Relaxed structures from a DFT study of interstitial Cu in C (Fd-3m)

They can include metastable forms and reference structures, such as a clean host or a free molecule. Learned potentials proposed many of the starting structures, and made any amorphous part.

A periodic cell (C128Cu, charge +1), relaxed in r2SCAN with forces of up to 0.30 eV/Å left:
129
Lattice="7.1195 -7.1195 0 7.1195 0 7.1195 0 -7.1195 7.1195" pbc="T T T"
C 6.666 -5.759 1.312
C 4.886 -3.999 1.327
C 3.12 -2.22 1.322
C 1.38 -0.384 1.267
C 7.578 -8.286 2.01
C 5.748 -6.619 2.193
C 3.996 -4.889 2.218
C 2.258 -3.131 2.211
C 6.655 -7.404 3.055
C 4.873 -5.765 3.104
C 8.454 -5.768 3.103
C 3.128 -4.017 3.111
C 6.667 -3.997 3.107
C 1.505 -2.281 3.147
C 4.891 -2.222 3.109
C 3.118 -0.438 3.106
Cu 6.837 -9.256 3.174
C 9.372 -8.453 4.01
C 3.983 -6.658 4.002
C 7.558 -6.642 3.992
C 2.24 -4.917 4.009
C 5.775 -4.888 3.994
C 4.006 -3.115 4.001
C 7.656 -10.406 4.123
C 5.628 -8.385 4.072
C 8.439 -7.571 4.88
C 4.846 -7.523 4.925
C 3.116 -5.785 4.89
C 6.667 -5.77 4.891
C 10.222 -5.783 4.885
C 4.894 -4.002 4.886
C 8.446 -3.999 4.884
C 3.126 -2.225 4.902
C 6.667 -2.22 4.883
C 4.886 -0.442 4.885
C 6.658 -9.368 5.033
C 1.386 -4.069 4.954
C 7.565 -12.034 5.802
C 5.759 -10.249 5.817
C 9.358 -10.24 5.802
C 7.558 -8.451 5.809
C 11.115 -8.452 5.777
C 3.982 -8.447 5.791
C 2.22 -6.673 5.777
C 5.775 -6.659 5.788
C 9.33 -6.674 5.774
C 4.005 -4.891 5.78
C 7.555 -4.887 5.776
C 5.776 -3.11 5.772
C 6.667 -0.428 6.649
C 6.668 -11.131 6.683
C 4.878 -9.342 6.683
C 8.456 -9.346 6.682
C 3.113 -7.562 6.667
C 6.666 -7.555 6.679
C 10.221 -7.563 6.665
C 1.333 -5.78 6.667
C 4.893 -5.778 6.673
C 8.442 -5.782 6.665
C 12.003 -5.779 6.665
C 3.12 -4.002 6.677
C 6.668 -4.002 6.66
C 10.223 -4 6.669
C 4.879 -2.218 6.652
C 8.455 -2.216 6.654
C 7.563 -13.762 7.53
C 2.234 -8.444 7.54
C 12.871 -8.432 7.512
C 7.563 -3.108 7.53
C 5.774 -12.006 7.556
C 9.34 -12.008 7.561
C 3.994 -10.228 7.559
C 7.555 -10.232 7.566
C 11.112 -10.229 7.553
C 5.775 -8.451 7.564
C 9.333 -8.452 7.56
C 4 -6.67 7.56
C 7.554 -6.671 7.56
C 11.106 -6.667 7.551
C 5.779 -4.894 7.553
C 9.33 -4.891 7.556
C 6.662 -2.183 8.317
C 8.449 -11.117 8.449
C 10.218 -9.339 8.442
C 4.891 -7.561 8.449
C 8.445 -7.561 8.448
C 11.996 -7.552 8.439
C 3.116 -5.774 8.45
C 6.667 -5.79 8.445
C 10.223 -5.778 8.446
C 4.867 -4.019 8.429
C 6.666 -9.341 8.452
C 8.445 -3.998 8.45
C 9.352 -13.773 9.332
C 7.556 -12.001 9.334
C 11.11 -12.014 9.339
C 12.823 -10.275 9.286
C 5.775 -10.23 9.338
C 9.33 -10.227 9.338
C 4.002 -8.45 9.337
C 7.555 -8.452 9.338
C 11.085 -8.438 9.327
C 5.776 -6.676 9.341
C 9.333 -6.671 9.337
C 7.564 -4.919 9.333
C 10.216 -11.123 10.228
C 8.445 -9.338 10.229
C 11.902 -9.333 10.235
C 6.669 -7.564 10.228
C 10.215 -7.553 10.227
C 4.881 -5.791 10.23
C 8.456 -5.794 10.231
C 6.678 -4.117 10.249
C 11.114 -13.792 11.115
C 9.334 -12.009 11.114
C 12.885 -12.042 11.131
C 7.554 -10.229 11.115
C 11.086 -10.24 11.126
C 5.776 -8.451 11.116
C 9.332 -8.448 11.119
C 7.556 -6.677 11.119
C 12.002 -11.125 12.011
C 10.215 -9.341 12.015
C 8.447 -7.562 12.007
C 6.669 -5.794 12.018
C 12.892 -13.79 12.893
C 11.108 -12.012 12.897
C 9.332 -10.231 12.896
C 7.555 -8.449 12.889

A periodic cell (C128Cu, net moment 1 μB), relaxed in r2SCAN with forces of up to 0.33 eV/Å left:
129
Lattice="7.1195 -7.1195 0 7.1195 0 7.1195 0 -7.1195 7.1195" pbc="T T T"
C 6.69 -5.795 1.344
C 3.137 -2.243 1.342
C 1.418 -0.402 1.315
C 4.908 -4.025 1.351
C 7.733 -8.385 2.153
C 4.015 -4.915 2.241
C 2.25 -3.136 2.235
C 5.803 -6.67 2.251
C 4.904 -5.795 3.131
C 8.483 -5.787 3.134
C 3.13 -4.026 3.126
C 6.688 -4.023 3.13
C 1.408 -2.229 3.117
C 4.908 -2.247 3.13
C 3.134 -0.466 3.127
C 6.744 -7.433 3.181
C 7.576 -10.252 4.033
C 9.377 -8.469 4.026
C 4.016 -6.698 4.013
C 7.624 -6.632 4.042
C 2.231 -4.915 4.011
C 5.796 -4.907 4.022
C 4.017 -3.136 4.019
C 5.927 -8.268 4.227
C 8.483 -7.577 4.923
C 4.905 -7.544 4.942
C 3.124 -5.806 4.896
C 6.695 -5.779 4.926
C 10.245 -5.811 4.918
C 1.343 -4.026 4.901
C 4.908 -4.022 4.908
C 8.464 -4.023 4.915
C 3.135 -2.245 4.913
C 6.689 -2.246 4.908
C 4.909 -0.472 4.913
C 6.714 -9.322 4.986
C 7.569 -12.031 5.792
C 9.349 -10.253 5.791
C 5.79 -10.247 5.809
C 4.021 -8.473 5.793
C 7.606 -8.468 5.842
C 11.142 -8.48 5.806
C 2.238 -6.694 5.79
C 5.793 -6.667 5.824
C 9.363 -6.695 5.812
C 4.012 -4.916 5.788
C 7.576 -4.903 5.812
C 5.797 -3.135 5.8
C 6.681 -11.143 6.687
C 4.905 -9.361 6.692
C 8.475 -9.362 6.7
C 3.142 -7.586 6.674
C 6.691 -7.577 6.706
C 10.251 -7.591 6.699
C 1.346 -5.794 6.674
C 4.911 -5.802 6.684
C 8.468 -5.803 6.7
C 12.027 -5.813 6.698
C 3.115 -4.026 6.668
C 6.69 -4.018 6.692
C 10.244 -4.027 6.698
C 4.916 -2.25 6.69
C 8.496 -2.248 6.66
C 6.688 -0.439 6.658
C 12.95 -8.45 7.54
C 7.61 -3.12 7.544
C 7.586 -13.793 7.561
C 5.794 -12.033 7.579
C 9.349 -12.036 7.569
C 4.018 -10.255 7.58
C 7.571 -10.256 7.577
C 11.117 -10.273 7.555
C 2.263 -8.463 7.555
C 5.796 -8.474 7.583
C 9.346 -8.483 7.576
C 4.017 -6.699 7.57
C 7.573 -6.694 7.589
C 11.142 -6.709 7.595
C 5.785 -4.932 7.556
C 9.352 -4.917 7.591
C 6.88 -2.087 8.26
C 10.21 -9.379 8.438
C 4.832 -4.125 8.397
C 8.456 -11.148 8.463
C 6.686 -9.367 8.47
C 4.906 -7.589 8.467
C 8.464 -7.588 8.472
C 12.04 -7.611 8.485
C 3.112 -5.827 8.459
C 6.677 -5.812 8.464
C 10.248 -5.812 8.476
C 8.458 -4.017 8.474
C 11.079 -12.095 9.342
C 11.075 -8.53 9.336
C 9.374 -13.796 9.351
C 7.575 -12.031 9.357
C 12.594 -10.604 9.449
C 5.796 -10.256 9.36
C 9.334 -10.271 9.354
C 4.02 -8.478 9.357
C 7.572 -8.478 9.361
C 5.788 -6.705 9.359
C 9.354 -6.702 9.363
C 7.554 -4.927 9.357
Cu 13.401 -9.231 9.933
C 11.741 -9.611 10.152
C 8.461 -9.371 10.247
C 6.684 -7.589 10.249
C 10.243 -7.603 10.246
C 8.46 -5.809 10.246
C 10.194 -11.191 10.261
C 4.885 -5.838 10.254
C 6.612 -4.141 10.271
C 11.129 -13.83 11.145
C 9.339 -12.046 11.145
C 7.573 -10.254 11.14
C 5.796 -8.479 11.14
C 9.353 -8.484 11.139
C 7.572 -6.7 11.139
C 12.895 -12.093 11.178
C 11.053 -10.307 11.188
C 12.014 -11.159 12.045
C 10.235 -9.374 12.043
C 8.47 -7.587 12.02
C 6.678 -5.823 12.042
C 12.917 -13.813 12.917
C 11.131 -12.043 12.936
C 9.361 -10.253 12.915
C 7.583 -8.47 12.905

A periodic cell (C128Cu, charge +1), relaxed in r2SCAN with forces of up to 0.32 eV/Å left:
129
Lattice="7.1195 -7.1195 0 7.1195 0 7.1195 0 -7.1195 7.1195" pbc="T T T"
C 6.652 -5.783 1.304
C 4.852 -3.988 1.302
C 3.091 -2.219 1.329
C 1.316 -0.446 1.324
C 7.548 -8.458 2.221
C 5.77 -6.662 2.227
C 3.962 -4.885 2.2
C 2.198 -3.11 2.219
C 6.55 -3.848 2.953
C 6.657 -7.584 3.119
C 4.835 -5.777 3.088
C 8.538 -5.828 3.057
C 3.085 -3.994 3.106
C 1.32 -2.226 3.114
C 4.853 -2.192 3.097
C 3.105 -0.447 3.109
C 5.567 -4.794 3.902
C 7.546 -10.235 4.002
C 5.761 -8.461 4.004
C 9.342 -8.467 4.006
C 3.979 -6.674 4.002
C 2.204 -4.89 3.999
Cu 7.324 -4.915 4.034
C 3.964 -3.091 3.995
C 7.568 -6.819 4.056
C 6.658 -9.348 4.894
C 4.864 -7.577 4.897
C 8.475 -7.616 4.914
C 3.092 -5.783 4.89
C 10.248 -5.792 4.901
C 1.319 -4.003 4.89
C 4.837 -3.978 4.887
C 8.543 -3.95 4.939
C 3.099 -2.223 4.887
C 6.654 -2.195 4.891
C 4.881 -0.441 4.891
C 6.692 -6.012 5.121
C 7.547 -12.01 5.777
C 5.768 -10.234 5.779
C 9.329 -10.234 5.779
C 3.978 -8.454 5.778
C 7.553 -8.476 5.797
C 11.112 -8.456 5.779
C 2.203 -6.672 5.779
C 5.718 -6.735 5.843
C 9.346 -6.685 5.793
C 3.978 -4.894 5.779
C 5.774 -3.118 5.772
C 7.565 -4.951 5.932
C 6.659 -11.121 6.665
C 4.875 -9.341 6.663
C 8.444 -9.348 6.673
C 3.092 -7.561 6.67
C 6.654 -7.597 6.704
C 10.234 -7.569 6.678
C 1.319 -5.78 6.665
C 4.863 -5.788 6.684
C 8.477 -5.806 6.726
C 12.001 -5.782 6.669
C 3.104 -4.002 6.666
C 6.656 -4.013 6.696
C 10.225 -4.002 6.678
C 4.886 -2.224 6.67
C 8.437 -2.217 6.677
C 6.659 -0.443 6.669
C 7.545 -13.794 7.55
C 5.757 -12.006 7.547
C 9.334 -12.007 7.545
C 3.976 -10.226 7.548
C 7.546 -10.221 7.547
C 11.113 -10.233 7.558
C 2.2 -8.45 7.561
C 5.762 -8.454 7.561
C 9.332 -8.455 7.564
C 12.893 -8.454 7.563
C 3.98 -6.67 7.562
C 7.553 -6.69 7.583
C 11.113 -6.671 7.565
C 5.759 -4.899 7.572
C 9.342 -4.897 7.578
C 7.547 -3.112 7.568
C 8.452 -11.104 8.416
C 6.649 -9.315 8.426
C 10.228 -9.34 8.45
C 4.876 -7.556 8.45
C 3.106 -5.78 8.439
C 8.444 -7.563 8.457
C 12.005 -7.562 8.453
C 6.659 -5.787 8.457
C 10.219 -5.78 8.452
C 4.882 -4.004 8.451
C 8.439 -4.005 8.454
C 6.663 -2.225 8.454
C 7.543 -11.984 9.218
C 9.353 -13.813 9.314
C 11.118 -12.012 9.334
C 5.708 -10.156 9.264
C 9.334 -10.229 9.336
C 12.889 -10.234 9.342
C 3.975 -8.439 9.336
C 7.548 -8.438 9.331
C 11.114 -8.45 9.344
C 5.766 -6.669 9.342
C 9.331 -6.672 9.344
C 7.546 -4.895 9.342
C 10.249 -11.112 10.22
C 8.454 -9.309 10.213
C 12.002 -9.344 10.232
C 6.657 -7.556 10.228
C 10.221 -7.56 10.233
C 4.884 -5.781 10.232
C 8.44 -5.781 10.23
C 6.661 -4.003 10.23
C 11.117 -13.797 11.121
C 9.423 -12.009 11.118
C 12.891 -12.011 11.12
C 11.119 -10.227 11.121
C 7.546 -10.11 11.093
C 5.758 -8.438 11.115
C 9.334 -8.44 11.12
C 7.546 -6.667 11.117
C 12.005 -11.123 12.01
C 10.226 -9.335 12.01
C 8.437 -7.556 12.006
C 6.66 -5.782 12.01
C 12.888 -13.79 12.899
C 11.117 -12.011 12.905
C 9.353 -10.208 12.925
C 7.548 -8.442 12.904

A periodic cell (C128Cu, charge -2, net moment 1 μB), relaxed in r2SCAN with forces of up to 0.30 eV/Å left:
129
Lattice="7.1195 -7.1195 0 7.1195 0 7.1195 0 -7.1195 7.1195" pbc="T T T"
C 6.663 -5.764 1.315
C 4.888 -3.994 1.286
C 3.115 -2.207 1.311
C 1.325 -0.419 1.326
C 3.951 -4.924 2.138
C 7.552 -8.44 2.213
C 5.744 -6.686 2.174
C 2.22 -3.106 2.199
C 4.739 -5.922 2.947
C 6.656 -7.587 3.063
C 8.408 -5.759 3.114
C 3.109 -3.984 3.054
C 1.336 -2.216 3.094
C 4.892 -2.193 3.053
C 3.108 -0.432 3.093
Cu 5.438 -4.513 3.751
C 3.962 -6.707 3.948
C 3.986 -3.07 3.866
C 7.569 -10.231 3.984
C 5.759 -8.476 3.973
C 9.35 -8.456 3.986
C 7.526 -6.74 3.966
C 2.247 -4.88 3.977
C 6.474 -6.192 4.776
C 3.152 -2.246 4.838
C 6.669 -9.351 4.864
C 4.819 -7.639 4.87
C 8.451 -7.58 4.855
C 3.143 -5.774 4.871
C 10.212 -5.765 4.867
C 1.352 -4.001 4.867
C 8.49 -3.895 4.881
C 6.674 -2.192 4.886
C 4.888 -0.431 4.867
C 6.436 -4.928 5.157
C 5.232 -4.224 5.422
C 9.376 -10.242 5.746
C 9.302 -6.647 5.738
C 7.569 -12.004 5.756
C 5.778 -10.232 5.757
C 3.965 -8.479 5.755
C 7.563 -8.467 5.755
C 11.121 -8.446 5.751
C 5.688 -6.84 5.771
C 2.231 -6.655 5.76
C 4.042 -4.939 5.867
C 7.607 -4.606 5.857
C 5.835 -3.019 5.93
C 6.676 -11.118 6.642
C 4.881 -9.345 6.645
C 8.469 -9.348 6.63
C 10.213 -7.548 6.626
C 12.003 -5.771 6.641
C 8.399 -5.721 6.614
C 10.223 -3.981 6.642
C 3.11 -7.557 6.659
C 6.647 -7.598 6.651
C 4.885 -5.86 6.72
C 1.342 -5.769 6.651
C 3.137 -4.012 6.664
C 4.893 -2.173 6.688
C 8.468 -2.174 6.676
C 6.671 -0.417 6.658
C 6.762 -3.838 6.834
C 7.557 -13.766 7.547
C 5.777 -12.002 7.532
C 9.357 -12 7.536
C 3.997 -10.226 7.534
C 7.572 -10.223 7.519
C 5.781 -8.452 7.531
C 9.336 -8.441 7.524
C 11.1 -6.665 7.515
C 7.529 -6.647 7.509
C 9.309 -4.874 7.514
C 11.124 -10.217 7.552
C 2.224 -8.42 7.553
C 12.894 -8.423 7.554
C 3.997 -6.693 7.579
C 5.811 -4.881 7.598
C 7.606 -3.022 7.646
C 8.478 -11.121 8.402
C 6.672 -9.306 8.382
C 10.229 -9.332 8.428
C 4.892 -7.561 8.438
C 12.009 -7.562 8.408
C 8.438 -7.539 8.402
C 3.106 -5.779 8.447
C 10.185 -5.765 8.371
C 4.894 -3.996 8.449
C 6.678 -5.772 8.452
C 8.463 -3.972 8.451
C 6.68 -2.18 8.471
C 9.321 -13.769 9.345
C 7.577 -11.967 9.297
C 11.111 -12.003 9.332
C 5.821 -10.176 9.261
C 9.339 -10.214 9.313
C 12.9 -10.222 9.332
C 4.009 -8.427 9.31
C 7.558 -8.424 9.296
C 11.111 -8.446 9.312
C 5.78 -6.666 9.33
C 9.323 -6.66 9.294
C 7.571 -4.88 9.333
C 6.838 -10.944 10.051
C 10.217 -11.111 10.214
C 8.469 -9.288 10.203
C 12 -9.348 10.206
C 6.673 -7.551 10.211
C 10.199 -7.569 10.203
C 4.888 -5.773 10.216
C 8.462 -5.77 10.211
C 6.676 -3.995 10.217
C 11.109 -13.778 11.103
C 9.314 -11.986 11.118
C 12.899 -12.004 11.103
C 7.599 -10.157 11.063
C 11.108 -10.227 11.1
C 5.775 -8.443 11.099
C 9.336 -8.431 11.087
C 7.565 -6.659 11.099
C 12.004 -11.116 11.988
C 10.221 -9.329 11.991
C 8.457 -7.543 11.992
C 6.675 -5.773 11.989
C 12.896 -13.778 12.878
C 11.108 -12 12.875
C 9.36 -10.179 12.878
C 7.564 -8.42 12.888

A periodic cell (C128Cu, charge +1), relaxed in r2SCAN with forces of up to 0.24 eV/Å left:
129
Lattice="7.1195 -7.1195 0 7.1195 0 7.1195 0 -7.1195 7.1195" pbc="T T T"
C 4.893 -4.012 1.34
C 3.121 -2.221 1.339
C 1.348 -0.445 1.341
C 6.692 -5.795 1.357
C 7.569 -8.453 2.227
C 5.784 -6.684 2.237
C 4.001 -4.9 2.228
C 2.23 -3.112 2.223
C 6.676 -7.567 3.119
C 4.894 -5.788 3.117
C 8.443 -5.783 3.105
C 3.121 -4.005 3.112
C 6.671 -4.008 3.113
C 1.347 -2.214 3.113
C 4.895 -2.232 3.114
C 3.11 -0.451 3.108
C 7.581 -10.212 3.993
C 9.344 -8.453 4.007
C 5.78 -8.45 4.002
C 4.001 -6.675 4.004
C 7.559 -6.675 4.004
C 2.234 -4.892 3.997
C 5.781 -4.897 4.004
C 4.002 -3.12 4.005
C 6.677 -9.334 4.888
C 4.893 -7.562 4.893
C 8.448 -7.566 4.894
C 3.117 -5.785 4.891
C 6.671 -5.786 4.893
C 10.139 -5.755 4.878
C 1.358 -3.985 4.887
C 4.894 -4.01 4.894
C 8.438 -3.996 4.89
C 3.102 -2.241 4.898
C 6.678 -2.236 4.899
C 4.878 -0.564 4.944
C 7.604 -11.997 5.763
C 5.771 -10.203 5.784
C 9.342 -10.235 5.781
C 7.558 -8.454 5.781
C 11.089 -8.504 5.8
C 3.998 -8.447 5.782
C 2.227 -6.676 5.78
C 5.781 -6.675 5.782
C 9.321 -6.675 5.788
C 4.002 -4.897 5.782
C 7.556 -4.894 5.782
C 5.781 -3.124 5.786
C 12.871 -6.943 6.007
C 6.661 -11.141 6.658
C 8.445 -9.35 6.669
C 4.889 -9.331 6.68
C 3.115 -7.562 6.672
C 6.671 -7.564 6.671
C 10.219 -7.574 6.681
C 1.342 -5.789 6.669
C 4.894 -5.785 6.671
C 8.445 -5.783 6.676
C 3.111 -4.01 6.671
C 6.674 -4.007 6.672
C 10.188 -3.966 6.705
C 4.889 -2.25 6.688
C 8.456 -2.224 6.672
C 6.736 -0.521 6.733
C 12.053 -5.921 6.886
C 7.582 -13.804 7.578
C 5.795 -12.042 7.605
C 9.339 -12.017 7.559
C 4.003 -10.228 7.572
C 7.55 -10.243 7.556
C 11.117 -10.244 7.565
C 2.229 -8.454 7.565
C 5.779 -8.454 7.561
C 9.327 -8.462 7.564
C 12.908 -8.495 7.599
C 4.003 -6.675 7.559
C 7.56 -6.676 7.558
C 11.084 -6.71 7.626
C 5.783 -4.896 7.557
C 9.333 -4.893 7.571
C 7.566 -3.117 7.561
C 8.446 -11.129 8.447
C 6.667 -9.35 8.45
C 4.896 -7.569 8.444
C 3.111 -5.785 8.444
C 6.682 -5.783 8.439
C 4.896 -4.001 8.443
C 8.463 -4.003 8.444
C 10.227 -9.348 8.451
C 8.447 -7.566 8.453
C 12.008 -7.594 8.487
C 10.22 -5.791 8.468
C 6.679 -2.232 8.458
C 9.344 -13.792 9.342
C 7.562 -12.019 9.345
C 11.115 -12.006 9.318
C 5.779 -10.239 9.343
C 9.331 -10.234 9.334
C 12.909 -10.215 9.321
C 4.008 -8.455 9.344
C 7.555 -8.459 9.341
C 5.79 -6.685 9.315
C 9.342 -6.675 9.34
C 7.587 -4.884 9.313
C 11.117 -8.461 9.351
C 4.914 -5.775 10.144
C 10.224 -11.118 10.219
C 8.446 -9.345 10.231
C 12.011 -9.331 10.22
C 6.671 -7.565 10.234
C 10.23 -7.564 10.234
C 8.478 -5.784 10.209
C 6.722 -3.94 10.163
C 13.016 -11.941 10.935
C 11.09 -13.811 11.101
C 9.303 -12.003 11.097
C 7.555 -10.235 11.122
C 11.096 -10.185 11.088
C 5.786 -8.476 11.131
C 9.335 -8.449 11.121
C 7.604 -6.685 11.093
C 6.868 -5.7 11.883
C 11.954 -10.968 11.995
C 10.216 -9.323 12.007
C 8.461 -7.569 12.011
Cu 12.266 -12.768 12.259
C 10.928 -11.87 12.874
C 9.319 -10.212 12.905
C 7.581 -8.474 12.909

A periodic cell (C128Cu, net moment 1 μB), relaxed in r2SCAN with forces of up to 0.38 eV/Å left:
129
Lattice="7.1195 -7.1195 0 7.1195 0 7.1195 0 -7.1195 7.1195" pbc="T T T"
C 6.675 -5.783 1.348
C 4.896 -4 1.347
C 3.113 -2.244 1.329
C 1.319 -0.452 1.328
C 7.56 -8.46 2.233
C 5.782 -6.673 2.236
C 4.004 -4.893 2.232
C 2.223 -3.124 2.226
C 3.017 -0.519 3.048
C 6.672 -7.564 3.12
C 4.894 -5.782 3.122
C 8.423 -5.777 3.101
C 3.119 -4.003 3.121
C 6.669 -3.998 3.122
C 1.341 -2.225 3.122
C 4.89 -2.225 3.132
C 7.595 -10.201 4.008
C 9.324 -8.473 4.003
C 5.785 -8.447 4.012
C 4.004 -6.672 4.01
C 7.552 -6.671 4.005
C 2.236 -4.886 4.013
C 5.78 -4.892 4.01
C 4.004 -3.115 4.013
C 10.14 -5.76 4.827
C 6.684 -9.323 4.906
C 4.894 -7.561 4.899
C 8.447 -7.564 4.89
C 3.119 -5.782 4.9
C 6.671 -5.781 4.898
C 1.366 -3.981 4.909
C 4.896 -4.005 4.902
C 8.442 -3.993 4.891
C 6.704 -2.255 4.907
C 3.121 -2.222 4.902
C 5.042 -0.658 5.107
C 7.631 -11.982 5.846
C 5.791 -10.19 5.824
C 9.355 -10.217 5.792
C 4.004 -8.454 5.785
C 11.124 -8.489 5.831
C 7.565 -8.441 5.791
C 2.228 -6.671 5.79
C 5.781 -6.67 5.787
C 9.333 -6.673 5.768
C 4.002 -4.89 5.787
C 7.56 -4.894 5.787
C 5.788 -3.128 5.798
C 6.685 -11.105 6.704
C 4.899 -9.332 6.688
C 8.456 -9.331 6.683
C 3.111 -7.568 6.666
C 6.67 -7.559 6.678
C 10.239 -7.555 6.676
C 1.355 -5.776 6.697
C 4.889 -5.782 6.671
C 8.453 -5.784 6.674
C 12.027 -5.799 6.731
C 3.117 -3.994 6.678
C 6.675 -4.012 6.682
C 10.241 -4.016 6.67
C 4.895 -2.25 6.71
C 8.468 -2.238 6.68
C 6.738 -0.479 6.752
C 3.985 -6.676 7.541
C 7.582 -13.797 7.591
C 5.788 -12.006 7.589
C 9.33 -12.003 7.554
C 4.006 -10.242 7.563
C 7.563 -10.215 7.583
C 11.124 -10.23 7.576
C 2.225 -8.462 7.563
C 5.774 -8.458 7.56
C 12.913 -8.475 7.603
C 9.339 -8.438 7.569
C 7.556 -6.668 7.569
C 11.12 -6.676 7.587
C 5.774 -4.891 7.564
C 9.346 -4.9 7.564
C 7.567 -3.124 7.572
C 4.879 -7.592 8.416
C 3.065 -5.768 8.401
C 4.887 -3.986 8.444
C 8.448 -11.111 8.46
C 6.668 -9.331 8.468
C 10.23 -9.331 8.459
C 8.448 -7.553 8.463
C 12.016 -7.568 8.473
C 6.654 -5.782 8.454
C 10.234 -5.786 8.464
C 8.454 -4.016 8.457
C 6.677 -2.239 8.473
C 9.284 -13.801 9.297
C 7.549 -12.004 9.346
C 11.059 -11.948 9.257
C 9.332 -10.211 9.349
C 3.991 -8.477 9.33
C 5.717 -6.695 9.274
C 5.778 -10.226 9.357
C 12.904 -10.233 9.356
C 11.123 -8.452 9.355
C 7.549 -8.434 9.359
C 9.344 -6.668 9.351
C 7.559 -4.899 9.353
C 4.615 -5.883 9.917
C 10.22 -11.1 10.227
C 8.446 -9.33 10.243
C 12.018 -9.339 10.241
C 10.236 -7.561 10.241
C 8.468 -5.778 10.238
C 6.719 -3.961 10.238
C 6.65 -7.545 10.256
C 10.791 -13.708 10.823
C 9.293 -11.977 11.11
C 7.567 -10.236 11.134
C 11.135 -10.228 11.126
C 9.348 -8.453 11.131
C 7.597 -6.655 11.14
C 5.81 -8.501 11.172
C 13.126 -11.779 11.281
Cu 12.257 -13.287 11.526
C 10.24 -9.346 12.015
C 8.469 -7.566 12.023
C 12.063 -11.054 12.051
C 6.844 -5.705 12.075
C 11.135 -12.016 12.894
C 9.349 -10.241 12.903
C 7.588 -8.469 12.92
C 12.973 -13.883 13.083
